Simulation summary

* tetragonal AgInTe₂ in I4̄2d, no. 122: HSE06 hybrid DFT volume per atom 34.2 Å^3/atom [observed: volume = 33.02 Å³/atom (diffraction)]